Within LDA, wurtzite-stannite MgCu2SiS4 is found to have a calculated widest gap near the Fermi level of 1.511 eV and a calculated gap between filled and empty levels of 1.511 eV. Experimentally, it has an optical gap of 3.2 eV (at an unstated temperature, by diffuse reflectance).
A substitutional arsenic impurity at the sulfur site (site 2 of 3) in monoclinic Hg2Zn2S3Se (Pm) (substituted fraction x = 1/12) was studied in HSE06, where its calculated widest gap near the Fermi level equals 0.974 eV and its calculated gap between filled and empty levels equals 0.000 eV.
monoclinic Lu2Ti2O7 (C2/m) was studied in r²SCAN, where its calculated widest gap near the Fermi level equals 4.121 eV and its calculated gap between filled and empty levels equals 4.121 eV.
A neutral aluminum-on-indium antisite defect (site 2 of 2) in rhombohedral InAl2N3 (R3) (24-atom simulation cell) was studied in PBEsol, where its calculated widest gap near the Fermi level equals 2.021 eV and its calculated gap between filled and empty levels equals 2.021 eV.
Within HSE06, a substitutional indium impurity at the zinc site in chalcopyrite-type ZnGeP2 (substituted fraction x = 1/10) is found to have a calculated widest gap near the Fermi level of 1.896 eV and a calculated gap between filled and empty levels of 0.000 eV. In experiments on undoped ZnGeP2 (I-42d), the band gap is 2.2 eV.
A neutral vacant oxygen site (site 6 of 6) in monoclinic Mg2Al3GaO8 (Cm) (56-atom simulation cell) was studied in DD-PBE0, where its calculated widest gap near the Fermi level equals 4.830 eV and its calculated gap between filled and empty levels equals 4.830 eV.
Within r²SCAN, a neutral vacant phosphorus site (site 5 of 5) in triclinic ordered GaP0.625As0.375 (P1) (32-atom simulation cell) is found to have a calculated widest gap near the Fermi level of 0.294 eV and a calculated gap between filled and empty levels of 0.000 eV.
Within GW (G0W0 from r2SCAN), a substitutional arsenic impurity at the sulfur site (site 3 of 4) in monoclinic Ca2GeS4 (P2_1) (substituted fraction x = 1/16) is found to have a calculated widest gap near the Fermi level of 1.823 eV and a calculated gap between filled and empty levels of 1.823 eV.
A substitutional sulfur impurity at the iodine site in orthorhombic RbH2SeI (Pmma) (substituted fraction x = 1/8) was studied in r²SCAN, where its calculated widest gap near the Fermi level equals 3.339 eV and its calculated gap between filled and empty levels equals 0.056 eV.
Within HSE06, a neutral Li interstitial in Ga5PAs2Sb2 (P1) (30-atom cell) is found to have a calculated widest gap near the Fermi level of 0.902 eV and a calculated gap between filled and empty levels of 0.000 eV.
Within HSEsol, a substitutional bismuth impurity at the silicon site in orthorhombic CuInSiO4 (Imma) (substituted fraction x = 1/6) is found to have a calculated widest gap near the Fermi level of 1.034 eV, a calculated gap between filled and empty levels of 0.511 eV, a net spin moment of the cell of 1 μB and a largest spin moment on one atom of 0.417 μB.
tetragonal KFeO2 (I-42d) was studied in evGW@r2SCAN, where its calculated widest gap near the Fermi level equals 4.680 eV and its calculated gap between filled and empty levels equals 4.680 eV.
Within LDA, a substitutional selenium impurity at the antimony site (site 2 of 2) in monoclinic B6P3AsSb2 (Cm) (substituted fraction x = 1/12) is found to have a calculated widest gap near the Fermi level of 0.261 eV and a calculated gap between filled and empty levels of 0.000 eV.
tetragonal ordered ZnS0.8Te0.2 (I-4) was studied in PBEsol+D3(BJ), where its calculated widest gap near the Fermi level equals 1.929 eV and its calculated gap between filled and empty levels equals 1.929 eV.
Within HSE06, a substitutional antimony impurity at the cadmium site (site 2 of 2) in monoclinic AgCd2InS4 (Cm) (substituted fraction x = 1/8) (remark: doubtful: the run may have ended in a false, metastable or unconverged electronic or spin state) is found to have a calculated widest gap near the Fermi level of 1.423 eV.
A neutral Te-on-Zn antisite in ZnTe (P-3m1) (36-atom cell) was studied in LDA, where its calculated widest gap near the Fermi level equals 0.668 eV and its calculated gap between filled and empty levels equals 0.668 eV. When undoped ZnTe (zincblende, F-43m) is measured, the band gap is 2.3 eV.
trigonal GaAl2PAs2 (P3m1) was studied in r2SCAN+rVV10, where its calculated widest gap near the Fermi level equals 1.545 eV and its calculated gap between filled and empty levels equals 1.545 eV.
Within r²SCAN, Zn substituting for Ag in Ag2CdGeS4 (I-42m) (1 in 8) is found to have a calculated widest gap near the Fermi level of 0.790 eV and a calculated gap between filled and empty levels of 0.000 eV. As measured, undoped Ag2CdGeS4 (orthorhombic, Pna2_1, Pna21) has a band gap of 2.32 eV.
Within HSEsol, monoclinic CsH6AsC2Se2 (C2/c) is found to have a calculated widest gap near the Fermi level of 3.401 eV and a calculated gap between filled and empty levels of 3.401 eV.
A neutral vacant aluminum site (site 3 of 4) in rhombohedral InGa2Al4N7 (R3m) (42-atom simulation cell) was studied in HSE06, where its calculated widest gap near the Fermi level equals 1.152 eV, its calculated gap between filled and empty levels equals 0.185 eV, its net spin moment of the cell equals 3 μB and its largest spin moment on one atom equals 0.591 μB.
Within HSE12s, a neutral germanium-on-iodine antisite defect (next to 1 Ge and 2 Sr) in a sheet of SrGe2I6 (27-atom simulation cell) (remark: doubtful) is found to have a calculated widest gap near the Fermi level of 1.357 eV.
Within MS1, a neutral vacant indium site (site 1 of 3) in monoclinic KIn5S8 (C2/m) (28-atom simulation cell) is found to have a calculated widest gap near the Fermi level of 1.409 eV and a calculated gap between filled and empty levels of 0.000 eV.
Within r2SCAN+D3(BJ), a neutral Al vacancy (site 3 of 3) in Sc3InAl3N7 (Cm) (42-atom cell) (remark: doubtful: the moment doesn't fit the electron count, so bands are partly filled on this k-mesh) is found to have a calculated widest gap near the Fermi level of 1.929 eV and a calculated gap between filled and empty levels of 0.000 eV.
Within HSE06, Mo substituting for La (site 1 of 2) in cubic La2O3 (Ia-3) (1 in 16) (remark: doubtful) is found to have a calculated widest gap near the Fermi level of 2.373 eV. Experimentally, La2O3 (C-form, Ia-3) has an optical gap of 5.6 eV (film, onset of strong absorption, UV absorption edge).
Within HSE06+D3(BJ), a neutral sulfur-on-indium antisite defect (site 3 of 4) in monoclinic In4Ga4SSe7 (Cm) (48-atom simulation cell) is found to have a calculated widest gap near the Fermi level of 0.809 eV, a calculated gap between filled and empty levels of 0.336 eV, a net spin moment of the cell of 1 μB and a largest spin moment on one atom of 0.548 μB.
Within LDA, α-GeS is found to have a calculated widest gap near the Fermi level of 1.227 eV and a calculated gap between filled and empty levels of 1.227 eV. Experimentally, it has a band gap of 1.77 eV (B16).
Within HSE06, Zn substituting for Ag in Ag2Hg7P8Br6 (C2/m) (1 in 4) is found to have a calculated widest gap near the Fermi level of 1.178 eV and a calculated gap between filled and empty levels of 0.000 eV.
Within HSE06, a neutral vacant hafnium site in monoclinic Tl2PbHfSe4 (C2/c) (32-atom simulation cell) is found to have a calculated widest gap near the Fermi level of 0.449 eV and a calculated gap between filled and empty levels of 0.000 eV.
Within HISS, a substitutional sulfur impurity at the bromine site in monoclinic Pb2As3O6Br (P2_1/m) (substituted fraction x = 1/4) (remark: doubtful) is found to have a calculated widest gap near the Fermi level of 2.320 eV.
A neutral O vacancy (site 1 of 3) in Sr2MnGe2O7 (P-421m) (48-atom cell) was studied in PBEsol, where its calculated widest gap near the Fermi level equals 1.119 eV and its calculated gap between filled and empty levels equals 1.119 eV. In experiments on undoped Sr2MnGe2O7 (P-421m), the band gap is 3.5 eV (powder, diffuse reflectance).
Within r²SCAN, a substitutional indium impurity at the zinc site in monoclinic ZnMoO4 (substituted fraction x = 1/4) is found to have a calculated widest gap near the Fermi level of 2.587 eV and a calculated gap between filled and empty levels of 0.000 eV. As measured, ZnMoO4 (P2/c) has an optical gap of 3.17 eV (at an unstated temperature, by optical absorption, on a powder of microcrystals).
Within r²SCAN, monoclinic Pb7S3SeTe3 (Cm) is found to have a calculated widest gap near the Fermi level of 0.563 eV and a calculated gap between filled and empty levels of 0.563 eV.